{"formula": "Cs2SrZn2S4", "sg": "C2/m", "xc": "PET-OMAD-S+D3(BJ) (machine-learned potential)", "atomic volume [Å3/atom]": 25.4}
{"formula": "ZnGe", "sg": "Cm, No. 8", "xc": "HISS", "atomic volume [Å3/atom]": 19.9}
{"formula": "K₂Li₂PtO₄", "sg": "C2/m, No. 12", "case": "under uniaxial strain of +1% in the [001] direction", "xc": "r²SCAN", "atomic volume [Å3/atom]": 12.1}
{"formula": "MgCd₂HgTe₄", "sg": "I-42m, No. 121", "xc": "r²SCAN", "atomic volume [Å3/atom]": 34.9}
{"formula": "BaMgZn₂", "sg": "Amm2, No. 38", "xc": "HSE", "atomic volume [Å3/atom]": 28.2}
{"formula": "thortveitite-type indium disilicate", "case": "under uniaxial strain of -1% in the [001] direction", "xc": "optB86b-vdW", "atomic volume [Å3/atom]": 12.2, "experiment": "unstrained In2Si2O7 (C2/m): volume 11.89 Å³/atom (300 K, diffraction)"}
{"formula": "MgZnPb₂As₄", "sg": "I-4, No. 82", "case": "under uniaxial strain of -1.2% in the [100] direction", "xc": "HSE", "atomic volume [Å3/atom]": 27.7}
{"formula": "ZrTi₂PtO", "sg": "I4/mcm, No. 140", "xc": "GGA-PBEsol", "atomic volume [Å3/atom]": 14.3}
{"formula": "SrPb₂O₂I₂", "sg": "C2/m, No. 12", "xc": "r²SCAN+rVV10", "atomic volume [Å3/atom]": 28.2}
{"formula": "Zn₂CdHgSe₄", "sg": "I-42m, No. 121", "xc": "rev-vdW-DF2", "atomic volume [Å3/atom]": 26.6}
{"formula": "Al₃P₂As", "sg": "Imm2, No. 44", "case": "under biaxial strain of +0.5% in the (100) plane", "xc": "r²SCAN", "atomic volume [Å3/atom]": 21.4}
{"formula": "CuHf₃N₄", "sg": "Pm-3m, No. 221", "xc": "AM05", "atomic volume [Å3/atom]": 11.0}
{"formula": "CaZnGa₄O₈", "sg": "F-43m, No. 216", "xc": "r²SCAN", "atomic volume [Å3/atom]": 11.1}
{"formula": "Fr₆H₂BrCl₃", "sg": "Cm, No. 8", "xc": "PET-MAD-S 1.6 (machine-learned potential)", "atomic volume [Å3/atom]": 40.6}
{"formula": "β-tungsten diphosphide", "case": "under biaxial strain of -2% in the (100) plane", "xc": "HSEsol+SOC", "atomic volume [Å3/atom]": 13.9, "experiment": "unstrained WP2 (Cmc21): volume 14.64 Å³/atom (diffraction)"}
{"formula": "PbO (lead(II) oxide)", "sg": "Fm-3m, No. 225", "xc": "DFT-LDA", "atomic volume [Å3/atom]": 17.1, "experiment": "PbO (P4/nmm): volume 19.64 Å³/atom (diffraction)"}